Calculated properties

Calculations on Ni₅AgP (space group P4/mmm) with PET-OMat-S (machine-learned potential) yield an average volume per atom of 12.2 Å^3/atom.
Calculations on Cu₂VSeO₃ (space group Cm) with r2SCAN+D3(BJ) yield an average volume per atom of 14.3 Å^3/atom.
With r2SCAN+SOC, we obtain for Hf₃Ga₂ (space group P4/mbm) (ε_biax = +1% in the (001) plane) an average volume per atom of 19.1 Å^3/atom.
Calculations on Ruddlesden-Popper Sr₂SnO₄ (space group I4/mmm) (-2% uniaxial strain parallel to [110]) with PBEsol yield an average volume per atom of 14.6 Å^3/atom.
With PET-OMat-S (machine-learned potential), we obtain for rock-salt ScN (space group Fm-3m) an average volume per atom of 11.5 Å^3/atom. Measurements on it find a volume of 10.94 Å³/atom (diffraction).
Calculations on MnPd₅Bi (space group P4/mmm) (parallel magnetic moments) with GAM yield an average volume per atom of 18.8 Å^3/atom.
Calculations on ScAl2P6 (space group P6/mmm) with r²SCAN yield an average volume per atom of 19.0 Å^3/atom.
Calculations on MnNi₂Al₃ (space group P4/mmm) with HSE06 (remark: doubtful: the cell isn't fully relaxed) yield an average volume per atom of 12.8 Å^3/atom.
Calculations on V₂Pt₃ (space group Immm) (6 GPa) with r²SCAN yield an average volume per atom of 14.0 Å^3/atom.
Calculations on Mg₃RuPd₂InGe₂ (space group Amm2) with PET-MAD-S 1.6 (machine-learned potential) yield an average volume per atom of 16.7 Å^3/atom.
Calculations on MgGeAs2 (space group I-42d) (+1.2% biaxial strain in the (100) plane) with SevenNet-l3i5+D3(BJ) (machine-learned potential) yield an average volume per atom of 24.9 Å^3/atom.
With r²SCAN, we obtain for YLuAl₂O₆ (space group P3̄m1) (+2% uniaxial strain parallel to [11̄00]) an average volume per atom of 11.6 Å^3/atom.
Calculations on In₇Sn₂ (space group P3̄1m) with PBEsol yield an average volume per atom of 25.8 Å^3/atom.
With SevenNet-0 (machine-learned potential), we obtain for Ba₆Pd₅O₁₅ (space group R32) an average volume per atom of 16.2 Å^3/atom.
Calculations on CoIrAl (space group F4̄3m) (parallel magnetic moments) with rVV10 yield an average volume per atom of 16.3 Å^3/atom.
With LDA, we obtain for PoSe₂ (space group R3̄m) an average volume per atom of 27.9 Å^3/atom.
With PBEsol, we obtain for Sb₂Al₅P₄As₃ (space group R3m) an average volume per atom of 23.8 Å^3/atom.
With r²SCAN, we obtain for MoPd₄Ag (space group Pmmm) (ε_biax = +1.2% in the (010) plane) an average volume per atom of 15.4 Å^3/atom.
Calculations on InGaSTe (space group Ima2) (6 GPa) with r²SCAN yield an average volume per atom of 23.5 Å^3/atom.
With PET-OMAD-S (machine-learned potential), we obtain for ordered BaMg₀.₇₅Cd₀.₂₅ (space group P4/mmm) an average volume per atom of 38.3 Å^3/atom.
With SCAN, we obtain for NiAgCu₂ (space group P2/m) (ε_biax = +1% in the (100) plane) an average volume per atom of 12.7 Å^3/atom.
Calculations on Pb₄Sn₃Se₂Te₅ (space group R3m) (ε_biax = -2.25% in the (0001) plane) with PBEsol yield an average volume per atom of 30.3 Å^3/atom.
With rev-vdW-DF2, we obtain for ordered MoS₀.₅Te₁.₅ (space group P3m1) (P3m1 ordering, 18% unlike pairs) an average volume per atom of 23.4 Å^3/atom.
Calculations on Cu₃CdO₄ (space group R3̄m) with SevenNet-0 (machine-learned potential) yield an average volume per atom of 10.5 Å^3/atom.